DFT results

- MnO₃Si (space group P2₁/c, no. 14): BLYP volume 15 Å³ per atom; vs observed: volume = 11.39 Å³/atom (diffraction)
- pyrite FeS₂: revTPSS volume 13 Å³ per atom; vs observed: volume = 13.25 Å³/atom (295 K, diffraction)
- InNaO₆Te₂ (space group Pbca, no. 61): HSE06+D3 volume 14 Å³ per atom; vs observed: volume = 14.96 Å³/atom (298 K, diffraction)
- phase II CsNO₃: rev-vdW-DF2 volume 17 Å³ per atom; vs observed: volume = 18.00 Å³/atom (diffraction)
- Ag₇AsS₆ (space group P2₁3, no. 198): OFR2 volume 20 Å³ per atom; vs observed: volume = 20.52 Å³/atom (diffraction)
- B₂CLuNi₂ (space group I4/mmm, no. 139): rev-vdW-DF2 volume 10 Å³ per atom
- CaC2 (space group I4/mmm): LAK volume 16 Å³ per atom; vs observed: CaC2 (P-1): volume = 16.32 Å³/atom (diffraction)
- C15 Co₂Hf: r²SCAN0 volume 15 Å³ per atom; vs observed: volume = 13.68 Å³/atom (diffraction)
- cubic Br₆Rb₂Te: revPBE+D3 volume 35 Å³ per atom
- MoO₇TeZn₂ (space group P2₁, no. 4): PBE0 volume 15 Å³ per atom; vs observed: volume = 14.14 Å³/atom (293 K, diffraction)
- Ag₅IO₆ (space group R-3c, no. 167): r2SCAN meta-GGA volume 14 Å³ per atom; vs observed: volume = 13.63 Å³/atom (diffraction)
- alpha-Ca: vdW-DF3-opt2 volume 40 Å³ per atom; vs observed: volume = 43.93 Å³/atom (298 K, diffraction)
- PrFe4P12 (space group Im-3): RPBE volume 14 Å³ per atom; vs observed: volume = 14.03 Å³/atom (diffraction)
- NaCaB5O6(OH)6·5H2O (space group P-1): PBE+D3 volume 8 Å³ per atom; vs observed: volume = 8.61 Å³/atom (diffraction)
- Ni2MnIn (space group Fm-3m): DFT (PBEsol) volume 13 Å³ per atom; vs observed: volume = 14.01 Å³/atom (diffraction)
- Al₄W (space group Cm, no. 8): optB86b-vdW volume 16 Å³ per atom